hexagonal IrPb (P63/mmc) was studied in SevenNet-0 (machine-learned potential), where its volume equals 21.7 A^3/atom. In experiments on it, the volume is 19.21 Å³/atom (diffraction).
Within HSE06, C40 NbSi2 (P6222) is found to have a theoretical band-gap energy of 0.00 eV. When it is measured, the band gap is 0 eV (a metal, no gap).
Within HSE06, monoclinic InGaPSb (P21/m) is found to have a ΔEf of 0.00 eV atom⁻¹.
Nb2P3 (P-6m2) was studied in HSE06, where its theoretical band-gap energy equals 0.00 eV.
Within HISS, tetragonal RePt3 (I4/mmm) is found to have a theoretical band-gap energy of 0.00 eV.
Within mBEEF, rhombohedral BaCaBiSbO6 (R3) is found to have a CBM effective mass of 0.45 m_0.
orthorhombic ordered Ti0.5Zr0.5Ni (Amm2) was studied in vdW-DF3-opt1, where its near-Fermi-level density of states (DOS, window half-width ≈ 0.2 eV) equals 0.719 states/eV per atom and its average band velocity magnitude at EF equals 2.513 10⁵ m/s.
Within SevenNet-l3i5 (machine-learned potential), trigonal Eu2O2Se (P-3m1) (-3% strain along the [11-20] axis, no transverse cell relaxation) is found to have a strain-induced change in total energy of 5.917 meV/atom and a uniaxial normal stress (compression negative) of -3.317 GPa.
Within r2SCAN+D3(BJ)-ATM, orthorhombic ZrGeO4 (Cmmm) is found to have a maximum zone-centre vibrational frequency of the computational cell of 811.2 1/cm.
Within PBEsol, BaSr3Bi2O (Immm) (remark: doubtful) is found to have a mean high-frequency relative permittivity of 10.62 and a long-wavelength refractive index n∞ averaged over polarisation directions of 3.259.
tetragonal La2O2Se (I4/mmm) (ε_biax = +0.5% in the (001) plane) was studied in r²SCAN, where its strain-induced change in total energy equals 0.512 meV/atom and its average in-plane normal stress (+ tensile, − compressive) equals 0.896 GPa.
tetragonal CaYIr2 (P4/mmm) was studied in SG4 (remark: doubtful), where its average band velocity magnitude at EF equals 6.750 10⁵ m/s.